| Crystal | Space group | experiment | Functional | Remark | Volume [Å³ per atom] |
|---|---|---|---|---|---|
| monoclinic Al<sub>3</sub>BN<sub>4</sub> | Pm | - | DFT-PBEsol | - | 9.3 |
| MoGeSi | Fdd2 | - | DFT-r2SCAN | - | 14.2 |
| rhombohedral Sc<sub>2</sub>Ni<sub>2</sub>SnTe (scandium nickel tin telluride) | R3m | - | DFT-PBEsol | - | 18.5 |
| orthorhombic hafnium disilicide (HfSi<sub>2</sub>) | Fddd | HfSi2 (Cmcm): volume = 16.23 Å³/atom (diffraction) | DFT-PBE | - | 16.2 |
| Sr2CeSnO6 | P4/mmm | - | DFT-PBEsol | - | 15.1 |
| rhombohedral AlCInTe | R3m | - | MACE-MPA-0 (machine-learned potential) | doubtful: it relaxed to a cell whose proportions differ from the given one's by over 8% | 20.3 |
| AuGaSTe | R3m | - | CHGNet 0.3.0 (machine-learned potential) | - | 26.4 |
| Sc3InN4 | Pmmm | - | MACE-MPA-0+D3(BJ) (machine-learned potential) | - | 11.5 |
| monoclinic Cd<sub>2</sub>HgCl<sub>6</sub> (cadmium mercury chloride) | C2/m | - | DFT (LDA) | - | 23.6 |
| TaSbO5 | Pm | - | DFT-PBEsol | - | 13.8 |
| monoclinic N<sub>4</sub>Si<sub>2</sub>Sn | Pm | - | PET-MAD-S 1.6 (machine-learned potential) | - | 12.1 |
| monoclinic ordered Mg<sub>0.25</sub>Zn<sub>0.75</sub>O | Cm | - | MACE-MPA-0+D3(BJ) (machine-learned potential) | - | 12.1 |
| MgZn | Amm2 | - | DFT-PBE | - | 18.7 |
| cubic ordered Ba<sub>0.75</sub>Sr<sub>0.25</sub>Te | Pm-3m | - | DFT-PBEsol | - | 40.6 |
| tetragonal K<sub>2</sub>Na<sub>4</sub>MnCl<sub>8</sub> (potassium sodium manganese chloride) | I4/mmm | - | PET-OMat-S (machine-learned potential) | - | 27.7 |
| monoclinic InGa<sub>2</sub>As<sub>3</sub> (indium gallium arsenide) | Cm | - | DFT-r2SCAN | - | 24.5 |
| hexagonal H<sub>3</sub>O<sub>3</sub>Y | - | volume = 8.59 Å³/atom (diffraction) | DFT-PBEsol | - | 8.4 |
| AlCdZr2Ni4In2 | Amm2 | - | MACE-MPA-0 (machine-learned potential) | - | 16.9 |
| Be | Cmcm | Be (P63/mmc): volume = 8.11 Å³/atom (diffraction) | DFT-PBE | - | 7.9 |
| orthorhombic ScNb<sub>3</sub>Re<sub>2</sub> intermetallic | Imm2 | - | DFT-r2SCAN | - | 18.0 |
| orthorhombic Br<sub>3</sub>Cl<sub>3</sub>K<sub>2</sub>W | Fmm2 | - | DFT-r2SCAN | - | 28.7 |
| trigonal ZrSn<sub>3</sub>S<sub>8</sub> (zirconium tin sulfide) | P-3m1 | - | DFT (LDA) | - | 21.4 |
| monoclinic La<sub>2</sub>LuYO<sub>6</sub> (lanthanum lutetium yttrium oxide) | Pm | - | DFT-PBEsol | - | 14.4 |
| tetragonal RhPt intermetallic | P4/mmm | - | PET-OMat-S (machine-learned potential) | - | 14.8 |